DFT results

Q: What does PET-OMat-S (machine-learned potential) give for Hf4AsSnN2 [P-6m2]?
A: The arithmetic mean of the Voigt and Reuss shear moduli is 82.88 GPa, the E<sub>Hill</sub> is 212.2 GPa, the C<sub>11</sub> is 240.6 GPa, the C<sub>12</sub> is 102.0 GPa, the C<sub>13</sub> is 122.7 GPa and the C<sub>33</sub> is 283.9 GPa.

Task: estimate the HSE06 result for Cd<sub>2</sub>MgSb<sub>2</sub> [P-3m1].
Answer: calculated band gap 0.00 eV

Q: What does PBEsol give for B2 AuMg [Pm-3m] (+1.5% biaxial strain in the (001) plane)?
A: The electronic DOS in a window of about ±0.2 eV centered on the Fermi energy is 0.282 states/eV per atom, the mean magnitude of the group velocity on the Fermi surface is 13.42 10⁵ m/s, the energy relative to the unstrained structure is 0.952 meV/atom and the half-trace of the in-plane stress tensor (compression negative) is 0.996 GPa.

Q: What does PBEsol give for CdSe [R3m]?
A: The average volume per atom is 28.1 Å^3/atom.
In experiments on CdSe (P63mc), the volume is 28.05 Å³/atom (diffraction).

Q: What does r2SCAN give for A15 Cr<sub>3</sub>Pt [Pm-3n]?
A: The average volume per atom is 12.5 Å^3/atom.
As measured, it has a volume of 13.08 Å³/atom (diffraction).

Q: What does LDA give for CSnTi<sub>3</sub> [Pm-3m]?
A: The ν<sub>VRH</sub> is 0.387, the longitudinal acoustic velocity (polycrystalline average) is 6.001 km/s, the transverse acoustic velocity v<sub>T</sub> in polycrystalline form is 2.579 km/s and the elastic-constant Debye temperature T<sub>D</sub> is 356.4 K.

Task: estimate the HSE06 result for Al4NP2As [R3m] (on the lattice of Ga4NP2As).
Answer: calculated band gap 0.50 eV

Task: estimate the SCAN+rVV10 result for HfSTe [P6<sub>3</sub>mc].
Answer: average volume per atom 26.6 Å^3/atom

Q: What does r2SCAN give for Ba<sub>5</sub>OSb<sub>2</sub>Te [P4/mmm]?
A: The average volume per atom is 38.8 Å^3/atom.

Q: What does DD-RSH-CAM give for AgS<sub>2</sub>Sc [P3m1]?
A: The calculated band gap is 2.88 eV.

Q: What does PBEsol give for AlInSb<sub>2</sub> [Pmmn]?
A: The electronic DOS in a window of about ±0.2 eV centered on the Fermi energy is 0.393 states/eV per atom.

Task: estimate the LDA result for HfN<sub>4</sub>Ti<sub>3</sub> [Pm-3m].
Answer: electronic DOS in a window of about ±0.2 eV centered on the Fermi energy 0.435 states/eV per atom